DFT results

We ran PBEsol on a neutral vacant sulfur site (Va_S) (site 2 of 6) in CdS (P1) (36-atom simulation cell) and found that its mean radial displacement of the defect's first coordination shell (positive outward) is -0.410 Å and its greatest distance moved by any host atom is 0.659 Å.
When B5P2AsBi2 (P1) is calculated with PET-MAD-S 1.6 (machine-learned potential), the θ_D from elastic constants is 516.9 K.
In the lab, undoped BN (3-layer polytype, R3m) shows an optical gap of 5.95 eV (8 K, micro-photoluminescence). When neutral antisite boron on the nitrogen sublattice (B_N) in rhombohedral BN (64-atom simulation cell) is calculated with GFN1-xTB (tight binding), the theoretical maximum gap around the Fermi energy is 2.458 eV and the theoretical HOMO-LUMO gap is 0.978 eV.
When a (0 1 0)-oriented Ba2Zn2PAsO surface (Cm) (film thickness 8.1 Å) is calculated with HSE06, the ionization potential is 4.08 eV.
We ran r2SCAN on ScPt5Si (P4/mmm) and found that its DOS within ~0.4 eV of E_F is 0.333 states/eV per atom.
When a (1 0 0)-oriented Ho2SbO2 surface (I4/mmm) (film thickness 3.8 Å) is calculated with HSE06 (remark: doubtful: this k-mesh is coarse for a metal), the workfunction is 4.71 eV.
We ran HSEsol on Co4MnAlGa2 (P4/mmm) and found that its DOS within ~0.4 eV of E_F is 0.434 states/eV per atom, its electron spin polarization in an energy window around E_F is -42.99 % and its max. atomic spin moment m_s is 3.639 μ_B.
When CoSeBr (C2/m) is calculated with r2SCANh, the theoretical band gap E_g is 1.73 eV.
When aluminum-site silicon (Si_Al) in Pt2CuAl (P4/mmm) (dopant: Si, 12.5%) is calculated with PBEsol (remark: doubtful: the k-mesh, or the interpolation on it, may be too coarse), the DOS within ~0.4 eV of E_F is 0.210 states/eV per atom.
When a neutral Zn vacancy (site 5 of 5) in Sr2PtZn7 (P-4m2) (30-atom cell) is calculated with r2SCAN+SOC, the DOS within ~0.4 eV of E_F is 0.429 states/eV per atom.
We ran HISS on copper-site titanium (Ti_Cu) in 3R-LaCuO2 (site fraction 1/8) (remark: doubtful: differences from other cells or methods may come from unequal k-meshes, smearings or other settings) and found that its max. atomic spin moment m_s is 1.340 μ_B.
We ran HSE12s on CsSnSb (P63mc) and found that its theoretical band gap E_g is 0.52 eV.
We ran PBEsol on a (1 1 0)-oriented HfFe2Ge surface (Fm-3m) (film thickness 4.2 Å) (remark: doubtful) and found that its net spin moment is 0.38 μB per atom.
In the lab, undoped Al4C3 (R-3m) shows a band gap of 2.3 eV (single crystal, optical absorption). We ran PBEsol on aluminum-site sodium (Na_Al) (1-fold site) in rhombohedral Al4C3 (dopant: Na, 2.78%) (remark: doubtful: the moment doesn't fit the electron count, so bands are partly filled on this k-mesh) and found that its theoretical maximum gap around the Fermi energy is 1.433 eV and its theoretical HOMO-LUMO gap is 0.000 eV.
When a (1 1 0)-oriented Ru3RhAl4 surface (P4/mmm) (film thickness 6.3 Å) is calculated with r2SCAN, the mean nearest-neighbour distance is 2.550 Å, the slab thickness between the outermost nuclei is 4.211 Å and the separation of the closest pair of atoms is 2.534 Å.
Experimentally, bulk LaIrGe (tI12 (LaPtSi), I41md) has a band gap of 0 eV (a metal, no gap). We ran HSEsol+SOC on a (0 0 1)-oriented LaIrGe surface (P213) (film thickness 6.5 Å) and found that its theoretical band gap E_g is 0.00 eV.
When Ba4Sr4Ca5 (I4/m) is calculated with PET-OMAD-S (machine-learned potential), the modulus of rigidity (Hill average) is 6.18 GPa, the polycrystalline Young's modulus (Hill) is 15.79 GPa, the ν_VRH is 0.277, the polycrystalline P-wave velocity is 2.652 km/s, the transverse elastic wave velocity in the polycrystal is 1.474 km/s and the θ_D from elastic constants is 133.2 K.
When selenium-site antimony (Sb_Se) in BeZnSeTe (R3m) (site fraction 1/7) is calculated with r2SCAN, the lattice constant a is 4.023 Å, the cell parameter along the c axis is 19.74 Å, the mean distance between the dopant and its 4 nearest neighbours is 2.513 Å and the volumetric strain based on volume per atom is 1.706 %.
When a neutral vacant nickel site (Va_Ni) (8-fold site) in Pt2Ni3Al5 (P4/mmm) (40-atom simulation cell) is calculated with r2SCAN, the DOS within ~0.4 eV of E_F is 0.384 states/eV per atom.
When a (0 0 1)-oriented LaZr2Sn surface (Cmcm) (film thickness 8.8 Å) is calculated with HISS (remark: doubtful: it includes the strain energy of another functional's geometry), the E_surf is 1.52 J m⁻².
When a neutral vacant aluminum site (Va_Al) (next to 3 Co) in CoCuAl3 (R3m) (35 atoms per supercell, pure elements as reference) is calculated with HSE06 (remark: doubtful: it includes the strain energy of another functional's geometry), the energy of formation is 1.06 eV.
When TaV5Ni2 (P-4m2) is calculated with r2SCAN, the theoretical band gap E_g is 0.00 eV.
We ran r2SCAN on a neutral vacant scandium site (Va_Sc) (site 1 of 3) in ordered ScTe0.25Se0.75 (Pmmm) (32 atoms per supercell, pure elements as reference) and found that its energy of formation is -0.04 eV.
We ran r2SCAN on Ni3Bi2Te2 (C2/m) and found that its cell volume per atom is 20.9 Å³ per atom.